Calculated properties

NaCaB5O6(OH)6·5H2O in No. 2 by MS2 -> isotropic shear modulus 16.9 GPa, isotropic Young's modulus 43.7 GPa, isotropic Poisson's ratio 0.294, elastic constant C11 72.4 GPa, elastic constant C12 17.2 GPa, elastic constant C13 18.5 GPa
Eu in No. 229 by BLYP -> isotropic shear modulus 7.92 GPa, isotropic Young's modulus 19.8 GPa, isotropic Poisson's ratio 0.249, elastic constant C11 16.6 GPa, elastic constant C12 11.4 GPa, elastic constant C13 11.4 GPa [experiment: Eu (bcc, Im-3m): shear modulus 7.9 GPa (300 K), Young's modulus 18.2 GPa (298 K), Poisson's ratio 0.152]
rhombohedral B4C by BEEF-vdW -> isotropic shear modulus 180 GPa, isotropic Young's modulus 426 GPa, isotropic Poisson's ratio 0.185, elastic constant C11 500 GPa, elastic constant C12 108 GPa, elastic constant C13 71.1 GPa [experiment: shear modulus 186.5 GPa (298 K, average of two sources), Young's modulus 441 GPa (298 K), Poisson's ratio 0.207 (B4C type)]
sinoite (Si2ON2) by HSE -> isotropic shear modulus 102 GPa, isotropic Young's modulus 247 GPa, isotropic Poisson's ratio 0.215, elastic constant C11 336 GPa, elastic constant C12 90.4 GPa, elastic constant C13 58.6 GPa [experiment: shear modulus 100 GPa (ceramic, 99.6% dense), Young's modulus 220 GPa (ceramic, hot-pressed), Poisson's ratio 0.2 (polycrystal, 100% dense, ultrasonic pulse-echo overlap and resonance)]
orthorhombic BeSiN2 in Pna21 by BLYP -> isotropic shear modulus 176 GPa, isotropic Young's modulus 414 GPa, isotropic Poisson's ratio 0.174, elastic constant C11 482 GPa, elastic constant C12 105 GPa, elastic constant C13 66.7 GPa
rock salt SnTe in No. 225 by rev-vdW-DF2 -> isotropic shear modulus 28.6 GPa, isotropic Young's modulus 69.8 GPa, isotropic Poisson's ratio 0.220, elastic constant C11 123 GPa, elastic constant C12 0.6 GPa, elastic constant C13 0.6 GPa [experiment: shear modulus 20.8 GPa (isotropic average of measured elastic constants), Young's modulus 51.2 GPa (ultrasonic pulse echo), Poisson's ratio 0.267 (isotropic average of measured elastic constants), C11 112.5 GPa (298 K), C12 2.1 GPa (cubic, 293 K)]
Ba2YCu4O8 in Cmmm by LDA -> isotropic shear modulus 53.6 GPa, isotropic Young's modulus 142 GPa, isotropic Poisson's ratio 0.328, elastic constant C11 307 GPa, elastic constant C12 97.4 GPa, elastic constant C13 128 GPa
SnHf2C MAX phase by B3LYP -> isotropic shear modulus 77.2 GPa, isotropic Young's modulus 195 GPa, isotropic Poisson's ratio 0.261, elastic constant C11 235 GPa, elastic constant C12 85.3 GPa, elastic constant C13 85.5 GPa [experiment: Young's modulus 237 GPa (211 MAX phase)]
half-Heusler BiPdEr by AM05 -> isotropic shear modulus 43.4 GPa, isotropic Young's modulus 112 GPa, isotropic Poisson's ratio 0.294, elastic constant C11 145 GPa, elastic constant C12 64.0 GPa, elastic constant C13 64.0 GPa [experiment: Young's modulus 110 GPa (half-Heusler, polycrystal, spark plasma sintered, PEM)]
fayalite (Fe2SiO4) by r²SCAN+D4 -> isotropic shear modulus 49.5 GPa, isotropic Young's modulus 133 GPa, isotropic Poisson's ratio 0.346, elastic constant C11 167 GPa, elastic constant C12 97.8 GPa, elastic constant C13 111 GPa [experiment: shear modulus 50.7 GPa (fayalite (olivine), single crystal, 298 K, isotropic average from recommended single-crystal moduli), Young's modulus 141 GPa (296 K, from the bulk modulus and Poisson's ratio measured by Chung), Poisson's ratio 0.336 (olivine, single crystal, 298 K, Hill average of single-crystal constants, resonance)]
rock salt LiCl by vdW-DF3-opt2 -> isotropic shear modulus 24.5 GPa, isotropic Young's modulus 59.9 GPa, isotropic Poisson's ratio 0.221, elastic constant C11 64.4 GPa, elastic constant C12 21.4 GPa, elastic constant C13 21.4 GPa [experiment: shear modulus 19.26 GPa (rock salt, 295 K, Hill average of single-crystal constants, ultrasonic pulse), Young's modulus 47.97 GPa (NaCl structure, polycrystal, 298 K, Voigt-Reuss-Hill average of single-crystal constants, from single-crystal elastic constants), Poisson's ratio 0.217 (rock salt, 300 K, Hill average of single-crystal constants, ultrasonic pulse), C11 49.4 GPa (300 K), C12 23.1 GPa (single crystal, 300 K)]
Ni31Si12 in No. 150 by r²SCANh -> isotropic shear modulus 75.2 GPa, isotropic Young's modulus 203 GPa, isotropic Poisson's ratio 0.352, elastic constant C11 343 GPa, elastic constant C12 188 GPa, elastic constant C13 168 GPa [experiment: Ni31Si12 (P321): Young's modulus 177 GPa (average for polycrystalline thin film)]
scheelite WCaO4 by revTPSS -> isotropic shear modulus 32.6 GPa, isotropic Young's modulus 85.7 GPa, isotropic Poisson's ratio 0.316, elastic constant C11 139 GPa, elastic constant C12 64.1 GPa, elastic constant C13 42.9 GPa [experiment: shear modulus 37.23 GPa (tetragonal, 293 K, Hill average of measured adiabatic single-crystal elastic constants), Young's modulus 96 GPa, Poisson's ratio 0.293 (tetragonal, 295 K, Hill average of single-crystal elastic constants), C11 143.87 GPa (single crystal), C12 61 GPa (scheelite, single crystal, 298 K), C13 56.17 GPa (300 K, ultrasound velocities)]
hcp Ho by AM05 -> isotropic shear modulus 28.2 GPa, isotropic Young's modulus 69.5 GPa, isotropic Poisson's ratio 0.231, elastic constant C11 76.8 GPa, elastic constant C12 20.5 GPa, elastic constant C13 25.9 GPa [experiment: shear modulus 27.85 GPa (averaged experimental value referred to 0 K), Young's modulus 67.1 GPa (hexagonal, 298 K), Poisson's ratio 0.231 (hcp, 300 K), C11 77.2 GPa (hcp, 300 K), C12 26.1 GPa (hcp, 300 K), C13 21 GPa (hexagonal, single crystal, 298 K)]
alpha-As2Te3 in C2/m by r²SCAN0 -> isotropic shear modulus 12.4 GPa, isotropic Young's modulus 29.9 GPa, isotropic Poisson's ratio 0.200, elastic constant C11 19.2 GPa, elastic constant C12 4.9 GPa, elastic constant C13 4.1 GPa
HgTe in No. 216 by r²SCANh -> isotropic shear modulus 14.8 GPa, isotropic Young's modulus 39.7 GPa, isotropic Poisson's ratio 0.342, elastic constant C11 53.1 GPa, elastic constant C12 36.4 GPa, elastic constant C13 36.4 GPa [experiment: shear modulus 14.6 GPa (290 K, Hill average from single-crystal stiffnesses), Young's modulus 39.4 GPa (290 K, Hill average from single-crystal stiffnesses), Poisson's ratio 0.344 (isotropic average of measured elastic constants), C11 54.8 GPa (zincblende, 290 K), C12 38.1 GPa (zincblende, 290 K)]
chalcopyrite ZnGeP2 in No. 122 by BEEF-vdW -> isotropic shear modulus 48.3 GPa, isotropic Young's modulus 118 GPa, isotropic Poisson's ratio 0.224, elastic constant C11 116 GPa, elastic constant C12 47.5 GPa, elastic constant C13 49.9 GPa
TbVO4 in I41/amd by GGA-PBE -> isotropic shear modulus 48.6 GPa, isotropic Young's modulus 129 GPa, isotropic Poisson's ratio 0.330, elastic constant C11 227 GPa, elastic constant C12 43.0 GPa, elastic constant C13 81.6 GPa [experiment: C11 240 GPa, C12 55 GPa]
HoPO4 in I41/amd by LDA -> isotropic shear modulus 72.7 GPa, isotropic Young's modulus 191 GPa, isotropic Poisson's ratio 0.316, elastic constant C11 328 GPa, elastic constant C12 40.0 GPa, elastic constant C13 111 GPa [experiment: Young's modulus 170 GPa (polycrystal, 98% dense), Poisson's ratio 0.299 (polycrystal, 98% dense)]
B1 AgCl by MS2 -> isotropic shear modulus 7.14 GPa, isotropic Young's modulus 20.4 GPa, isotropic Poisson's ratio 0.431, elastic constant C11 67.3 GPa, elastic constant C12 40.1 GPa, elastic constant C13 40.1 GPa [experiment: shear modulus 8.1 GPa (rock salt, 300 K, Hill average of single-crystal constants, ultrasonic pulse), Young's modulus 20 GPa, Poisson's ratio 0.41 (cerargyrite), C11 60.1 GPa (NaCl type, single crystal, 298 K), C12 36.2 GPa (single crystal, 293 K, ultrasonic)]
ZnBi2B2O7 in No. 32 by MS2 -> isotropic shear modulus 47.6 GPa, isotropic Young's modulus 124 GPa, isotropic Poisson's ratio 0.304, elastic constant C11 177 GPa, elastic constant C12 69.8 GPa, elastic constant C13 73.1 GPa
triclinic WCuO4 by HSE -> isotropic shear modulus 53.1 GPa, isotropic Young's modulus 135 GPa, isotropic Poisson's ratio 0.273, elastic constant C11 180 GPa, elastic constant C12 101 GPa, elastic constant C13 97.7 GPa
hcp Re in P63/mmc by GGA-PBE -> isotropic shear modulus 174 GPa, isotropic Young's modulus 451 GPa, isotropic Poisson's ratio 0.295, elastic constant C11 615 GPa, elastic constant C12 271 GPa, elastic constant C13 216 GPa [experiment: shear modulus 178 GPa, Young's modulus 460 GPa (hcp, 293 K, in tension), Poisson's ratio 0.26 (polycrystal, 298 K), C11 618.2 GPa (hexagonal, single crystal, 298 K), C12 270 GPa (single crystal, 298 K, adiabatic), C13 206 GPa (single crystal, 298 K, adiabatic)]
C16 NiZr2 in No. 140 by r²SCAN -> isotropic shear modulus 17.4 GPa, isotropic Young's modulus 49.9 GPa, isotropic Poisson's ratio 0.432, elastic constant C13 88.8 GPa, elastic constant C33 161 GPa, elastic constant C44 24.3 GPa [experiment: C13 85.7 GPa (single crystal, 293 K), C33 147 GPa (CuAl2 (C16) type), C44 23.99 GPa (single crystal, 293 K); NiZr2 (I4/mcm): Young's modulus 76.82 GPa (polycrystal, film, nanoindentation)]
NaI in No. 225 by HSEsol -> isotropic shear modulus 9.59 GPa, isotropic Young's modulus 24.3 GPa, isotropic Poisson's ratio 0.265, elastic constant C11 36.0 GPa, elastic constant C12 7.8 GPa, elastic constant C13 7.8 GPa [experiment: shear modulus 8.5 GPa (cubic, polycrystal, 293 K), Young's modulus 21.85 GPa (NaCl structure, polycrystal, 298 K, Voigt-Reuss-Hill average of single-crystal constants, from single-crystal elastic constants), Poisson's ratio 0.274 (298.15 K), C11 29.3 GPa (single crystal), C12 9.15 GPa (NaCl type, single crystal, 298 K)]
AlTa2C MAX phase by LDA -> isotropic shear modulus 134 GPa, isotropic Young's modulus 333 GPa, isotropic Poisson's ratio 0.240, elastic constant C11 372 GPa, elastic constant C12 126 GPa, elastic constant C13 143 GPa [experiment: shear modulus 121 GPa (211 MAX phase), Young's modulus 292 GPa (211 MAX phase), Poisson's ratio 0.2 (211 MAX phase)]
corundum-type Ti2O3 in No. 167 by r²SCAN+D3 -> isotropic shear modulus 97.8 GPa, isotropic Young's modulus 258 GPa, isotropic Poisson's ratio 0.319, elastic constant C11 364 GPa, elastic constant C12 165 GPa, elastic constant C13 188 GPa [experiment: shear modulus 94.5 GPa, Poisson's ratio 0.302 (α-Al2O3 type, 296 K, Hill average of single-crystal constants, ultrasonic pulse)]
BiPdGd in No. 216 by BEEF-vdW -> isotropic shear modulus 31.3 GPa, isotropic Young's modulus 81.2 GPa, isotropic Poisson's ratio 0.298, elastic constant C11 107 GPa, elastic constant C12 46.9 GPa, elastic constant C13 46.9 GPa [experiment: Young's modulus 102 GPa (half-Heusler, polycrystal, PEM)]
AlB2-type CrB2 by r²SCAN -> isotropic shear modulus 198 GPa, isotropic Young's modulus 461 GPa, isotropic Poisson's ratio 0.163, elastic constant C11 618 GPa, elastic constant C12 90.9 GPa, elastic constant C13 68.6 GPa [experiment: shear modulus 175 GPa (single crystal, 300 K, rectangular parallelepiped resonance), Young's modulus 540 GPa, Poisson's ratio 0.206 (single crystal, 300 K, rectangular parallelepiped resonance), C11 583.7 GPa (single crystal, 300 K, rectangular parallelepiped resonance), C12 117.3 GPa (single crystal, 300 K, rectangular parallelepiped resonance), C13 119.7 GPa (single crystal, 300 K, rectangular parallelepiped resonance)]
scheelite-type WBaO4 by HSE -> isotropic shear modulus 25.6 GPa, isotropic Young's modulus 67.2 GPa, isotropic Poisson's ratio 0.310, elastic constant C11 94.8 GPa, elastic constant C12 50.7 GPa, elastic constant C13 40.4 GPa
fcc Pb by BLYP -> isotropic shear modulus 8.02 GPa, isotropic Young's modulus 22.2 GPa, isotropic Poisson's ratio 0.383, elastic constant C11 38.1 GPa, elastic constant C12 28.4 GPa, elastic constant C13 28.4 GPa [experiment: shear modulus 5.4 GPa (approximate), Young's modulus 16 GPa, Poisson's ratio 0.45 (298 K), C11 49.7 GPa (fcc, 298 K), C12 42 GPa (cubic, single crystal, 298 K, adiabatic)]
GaCr2C in No. 194 by PBE+D3 -> isotropic shear modulus 129 GPa, isotropic Young's modulus 314 GPa, isotropic Poisson's ratio 0.219, elastic constant C11 339 GPa, elastic constant C12 80.1 GPa, elastic constant C13 122 GPa